Fe12SbO4(PO4)7 (space group P1) / r2SCAN+U / compression modulus 89 GPa
Ag$_{2}$Nb$_{3}$S$_{6}$ (space group Cmc2$_{1}$, no. 36) / DFT-r2SCAN / compression modulus 84 GPa
GaTe (space group P-3m1) / r2SCAN+rVV10 / compression modulus 26 GPa; vs measured: GaTe (C2/m): bulk modulus = 30 GPa (lattice constants under pressure)
KHf$_{4}$N$_{5}$ (space group R$\bar{3}$m, no. 166) / DFT-PBEsol / compression modulus 178 GPa
Ba$_{2}$Pt (space group Pnma, no. 62) / DFT-r2SCAN / compression modulus 19 GPa
Cs$_{2}$AgVTeS$_{3}$ (space group Cc, no. 9) / r2SCAN+rVV10 / compression modulus 16 GPa
La4Co3WO12 (space group P21/c) / r2SCAN+U / compression modulus 140 GPa
MnP-type WP (space group Pnma, no. 62) / DFT (LDA) / compression modulus 251 GPa